{"compound": "cubic spinel germanium(IV) nitride", "system": "+2% strain applied along the [001] axis", "method": "evGW0@PBEsol", "calculated min. direct gap [eV]": 3.131}
{"compound": "KB2NbO6", "space_group": "R-3", "method": "HSE06 hybrid DFT", "calculated min. direct gap [eV]": 4.327}
{"compound": "AuBO2", "space_group": "Cc", "method": "r2SCAN meta-GGA", "calculated min. direct gap [eV]": 1.490}
{"compound": "alpha-SnS", "space_group": "Pnma", "method": "DD-RSH-CAM", "remark": "doubtful: the result may owe much to the strain of another method's geometry", "calculated min. direct gap [eV]": 1.595, "lab value": "smallest direct gap 1.3 eV (orthorhombic, bulk)"}
{"compound": "BaSrPF", "space_group": "P4/nmm", "method": "DFT (PBEsol)", "calculated min. direct gap [eV]": 1.495}
{"compound": "CuGaO2", "space_group": "I-42d", "method": "HISS", "remark": "doubtful", "calculated min. direct gap [eV]": 1.362, "lab value": "CuGaO2 (Pna21): band gap 1.47 eV (powder, diffuse reflectance absorption edge)"}
{"compound": "zinc-blende aluminium arsenide", "space_group": "F-43m", "system": "(001)-plane biaxial strain: -0.75%", "method": "DD-RSH-CAM", "calculated min. direct gap [eV]": 2.901, "lab value": "unstrained AlAs (zincblende, F-43m): smallest direct gap 3.14 eV (300 K, transmission)"}
{"compound": "Li2CdI4", "space_group": "P-42m", "system": "+2.4% biaxial (001) strain at constant perpendicular cell length", "method": "HSE06 hybrid DFT", "calculated min. direct gap [eV]": 3.677}
{"compound": "Cd4SSe3", "space_group": "R3m", "system": "+2% biaxial (0001) strain at constant perpendicular cell length", "method": "HISS", "calculated min. direct gap [eV]": 1.888, "strain energy [meV per atom]": 8.627, "average in-plane normal stress (+ tensile, − compressive) [GPa]": 2.404}
{"compound": "In4GaPAs4", "space_group": "R3m", "system": "+4.5% biaxial strain in the (0001) plane, other dimensions held", "method": "r2SCAN meta-GGA", "remark": "doubtful: the gap is so narrow that the bands may be crossed or inverted", "calculated min. direct gap [eV]": 0.145}
{"compound": "Al3As2Bi", "space_group": "Imm2", "method": "DD-RSH-CAM", "calculated min. direct gap [eV]": 1.223}
{"compound": "In2Ga2S5Se", "space_group": "C2", "system": "-4.5% uniaxial strain along [100]", "method": "SCAN0", "calculated min. direct gap [eV]": 2.080}
{"compound": "C2H3AuClN", "space_group": "P21/m", "method": "HSE06+D3(BJ)", "calculated min. direct gap [eV]": 4.810}
{"compound": "TiRuCoGa", "space_group": "F-43m", "method": "HSEsol", "remark": "doubtful", "calculated min. direct gap [eV]": 0.406}
{"compound": "PbSiTeO6", "space_group": "P312", "system": "with the lattice vectors of PbGeTeO6", "method": "HSE06 hybrid DFT", "calculated min. direct gap [eV]": 3.587}
{"compound": "B1 magnesia", "method": "DFT (PBEsol)", "calculated min. direct gap [eV]": 4.620, "lab value": "band gap 7.8 eV (direct)"}
{"compound": "HgCd5S3Se3", "space_group": "P3m1", "method": "HSE06 hybrid DFT", "calculated min. direct gap [eV]": 1.208}
{"compound": "CdInGaSe2Te2", "space_group": "C2", "method": "r²SCAN50+SOC", "calculated min. direct gap [eV]": 3.763}
{"compound": "TiS2 (titanium(IV) sulfide)", "space_group": "Pbca", "method": "GLLB-SC", "calculated min. direct gap [eV]": 0.990}
{"compound": "SnSi5", "space_group": "P3m1", "method": "HSE06 hybrid DFT", "calculated min. direct gap [eV]": 1.044}
{"compound": "Ca4AsP11", "space_group": "P1", "system": "(100)-plane biaxial strain: -2%", "method": "DSH", "calculated min. direct gap [eV]": 2.147}
{"compound": "Sc4SiO8", "space_group": "C2/m", "method": "HSE06 hybrid DFT", "calculated min. direct gap [eV]": 5.427}
{"compound": "MgZn2Se3", "space_group": "P63mc", "method": "evGW0@PBEsol", "calculated min. direct gap [eV]": 2.872}
{"compound": "BeCd3Te4", "space_group": "I-42m", "method": "GW (G₀W₀@r²SCAN)", "calculated min. direct gap [eV]": 2.229}